Simulation summary

When a Cl_O center (next to 3 Co and 1 Cu) in Cu2CoCrO4 (space group C2/m, monoclinic) (1 in 16) is calculated with HSE06 hybrid DFT, the theoretical widest gap in the density of states around EF is 0.999 eV, the theoretical occupied-unoccupied gap is 0.000 eV and the maximum spin magnetic moment on a single atom is 2.840 μ_B. We ran r2SCAN meta-GGA on a Te_S center (next to 2 Hf and 1 Zr) in a sheet of ordered Hf0.5Zr0.5SSe (1 in 12) and found that its theoretical widest gap in the density of states around EF is 1.065 eV and its theoretical occupied-unoccupied gap is 1.065 eV. When Ag2CO3 (space group P21/m, monoclinic) is calculated with DD-RSH-CAM, the theoretical widest gap in the density of states around EF is 3.136 eV and the theoretical occupied-unoccupied gap is 3.136 eV. Experimentally, Ag2CO3 (P21/m) has a band gap of 2.36 eV (monoclinic, powder, UV-vis diffuse reflectance). We ran r2SCAN meta-GGA on La3MoO6 (space group R-3, rhombohedral) (remark: not the ground state) and found that its theoretical widest gap in the density of states around EF is 1.264 eV and its theoretical occupied-unoccupied gap is 1.264 eV. We ran WC on stannite Cu2CdSiTe4 (space group I-42m) and found that its theoretical widest gap in the density of states around EF is 0.373 eV and its theoretical occupied-unoccupied gap is 0.373 eV. When an I_S center (next to 2 Ac, 1 La and 3 Rb) in Rb2AcLaS4 (space group P2/m, monoclinic) (1 in 16) is calculated with DFT (PBEsol), the theoretical widest gap in the density of states around EF is 2.529 eV and the theoretical occupied-unoccupied gap is 0.000 eV. When an O_i (q = 0) center in Ac2MnO2Se2 (space group P-1, triclinic) (28-atom cell) is calculated with DFT (PBEsol), the theoretical widest gap in the density of states around EF is 0.673 eV and the theoretical occupied-unoccupied gap is 0.673 eV. When Ca substituting for Rb in RbI3 (space group Pnma) (1 in 8) is calculated with HSE06 hybrid DFT, the theoretical widest gap in the density of states around EF is 1.139 eV and the theoretical occupied-unoccupied gap is 0.000 eV. We ran BLYP on CaV2O5 (space group P21/m, monoclinic) (remark: doubtful) and found that its theoretical widest gap in the density of states around EF is 2.242 eV. When PbCd3Se2Te2 (space group Cm, monoclinic) is calculated with HSE06 hybrid DFT, the theoretical widest gap in the density of states around EF is 1.535 eV and the theoretical occupied-unoccupied gap is 1.535 eV. We ran HSE06 hybrid DFT on wurtz-stannite Cu2HgSiSe4 and found that its theoretical widest gap in the density of states around EF is 1.052 eV and its theoretical occupied-unoccupied gap is 1.052 eV. We ran HISS on a Ba_Ca center in CaWO4 (space group I41/a, tetragonal) (12.5% Ba) and found that its theoretical widest gap in the density of states around EF is 6.669 eV and its theoretical occupied-unoccupied gap is 6.669 eV. We ran HSE06 hybrid DFT on a Zn_Cu center in CuAlCl4 (space group I-4, tetragonal) (12.5% Zn) and found that its theoretical widest gap in the density of states around EF is 1.827 eV, its theoretical occupied-unoccupied gap is 1.530 eV, its total spin magnetic moment of the cell is 1 μ_B and its maximum spin magnetic moment on a single atom is 0.472 μ_B. As measured, undoped CuAlCl4 (P-42c) has an optical gap of 4.3 eV (powder, diffuse reflectance edge). When Co substituting for Bi in Bi2O2Se (space group I4/mmm) (1 in 10) is calculated with r2SCAN meta-GGA, the theoretical widest gap in the density of states around EF is 0.713 eV and the theoretical occupied-unoccupied gap is 0.713 eV. We ran DFT (PBEsol) on a Ga_Al center (site 3 of 3) in In4Al3P5Sb2 (space group Cm, monoclinic) (11.1% Ga) and found that its theoretical widest gap in the density of states around EF is 0.465 eV and its theoretical occupied-unoccupied gap is 0.465 eV. We ran DFT (PBEsol) on Rb2Zn3S4 (space group Ibam, orthorhombic) and found that its theoretical widest gap in the density of states around EF is 2.656 eV and its theoretical occupied-unoccupied gap is 2.656 eV. We ran HSE06 hybrid DFT on a Rb_Cs center in CsK2CoO2 (space group I4/mmm, tetragonal) (1 in 5) and found that its theoretical widest gap in the density of states around EF is 2.528 eV, its theoretical occupied-unoccupied gap is 2.528 eV, its total spin magnetic moment of the cell is 10 μ_B and its maximum spin magnetic moment on a single atom is 1.922 μ_B. When an Al_Ga center (next to 4 As) in ordered In0.2Ga0.8P0.4As0.6 (space group I-4m2, tetragonal) (1 in 20) is calculated with DFT (PBEsol), the theoretical widest gap in the density of states around EF is 0.642 eV and the theoretical occupied-unoccupied gap is 0.642 eV. When MgNb2O6 (space group P21/c, monoclinic) is calculated with DD-PBE0+SOC, the theoretical widest gap in the density of states around EF is 4.909 eV and the theoretical occupied-unoccupied gap is 4.909 eV. Measurements on MgNb2O6 (Pbcn) find an optical gap of 4.2 eV (single crystal, 15 K, optical absorption edge). When a Ti_Y center in SrYF5 (space group C2/c, monoclinic) (1 in 4) is calculated with HSE12s (remark: doubtful), the theoretical widest gap in the density of states around EF is 4.914 eV. When a Mn_Lu center in Lu2Si2O7 (space group C2/m, monoclinic) (1 in 6) is calculated with r2SCAN meta-GGA (remark: doubtful), the theoretical widest gap in the density of states around EF is 1.777 eV. Measurements on undoped Lu2Si2O7 (C2/m) find an optical gap of 7.15 eV (10 K, exciton peak in synchrotron VUV luminescence excitation). When NaSnGaF6 (space group P312) is calculated with DFT (PBEsol), the theoretical widest gap in the density of states around EF is 3.604 eV and the theoretical occupied-unoccupied gap is 3.604 eV. When a Hf_i (q = 0) center in Hf3Pd4Bi2Sb2 (space group Fmm2, orthorhombic) (33-atom cell) is calculated with DFT (PBEsol), the theoretical widest gap in the density of states around EF is 0.288 eV and the theoretical occupied-unoccupied gap is 0.000 eV. We ran PBE0-1/3 on a P_O center (next to 3 Zr) in PbZrO3 (space group P21/c, monoclinic) (1 in 24) (remark: doubtful) and found that its theoretical widest gap in the density of states around EF is 2.595 eV. When Rb2Cu2HfTe4 (space group C222, orthorhombic) is calculated with HSE06 hybrid DFT, the theoretical widest gap in the density of states around EF is 2.080 eV and the theoretical occupied-unoccupied gap is 2.080 eV. When a V_S (q = 0) center (site 3 of 5) in ordered HfSSe0.6Te0.4 (space group Cm, monoclinic) (30-atom cell) is calculated with HSE06+D3(BJ), the theoretical widest gap in the density of states around EF is 0.591 eV and the theoretical occupied-unoccupied gap is 0.000 eV. When MgZn5SeTe5 (space group P3m1, trigonal) is calculated with HSE06 hybrid DFT, the theoretical widest gap in the density of states around EF is 2.206 eV and the theoretical occupied-unoccupied gap is 2.206 eV. When a Ca_Sn center in 1T-SnS2 (1 in 9) is calculated with DFT-LDA, the theoretical widest gap in the density of states around EF is 0.508 eV and the theoretical occupied-unoccupied gap is 0.000 eV. Experimentally, undoped SnS2 (CdI2 type, P-3m1) has a band gap of 2.21 eV (single crystal, 300 K, indirect, allowed transitions, optical absorption). When a V_F (q = 0) center (site 3 of 3) in TiGaF5 (space group C2/c, monoclinic) (28-atom cell) is calculated with DD-PBE0, the theoretical widest gap in the density of states around EF is 1.970 eV, the theoretical occupied-unoccupied gap is 1.573 eV, the total spin magnetic moment of the cell is 1 μ_B and the maximum spin magnetic moment on a single atom is 0.604 μ_B. When an As_P center in Cu3PSe4 (space group I-42m, tetragonal) (1 in 4) is calculated with HSE06 hybrid DFT, the theoretical widest gap in the density of states around EF is 0.887 eV and the theoretical occupied-unoccupied gap is 0.887 eV. As measured, undoped Cu3PSe4 (Pmn21) has a band gap of 1.35 eV (optical band gap). When an As_P (q = 0) center (site 3 of 4) in ordered In0.25Ga0.75P0.5As0.5 (space group R3m, rhombohedral) (48-atom cell) is calculated with PBE0, the theoretical widest gap in the density of states around EF is 1.680 eV and the theoretical occupied-unoccupied gap is 1.680 eV. When a Mn_As center (site 3 of 4) in monoclinic ZnAs2 (1 in 16) is calculated with HSE06 hybrid DFT, the theoretical widest gap in the density of states around EF is 0.654 eV, the theoretical occupied-unoccupied gap is 0.654 eV, the total spin magnetic moment of the cell is 4 μ_B and the maximum spin magnetic moment on a single atom is 4.223 μ_B. Measurements on undoped ZnAs2 (P21/c) find a band gap of 0.9 eV (298 K).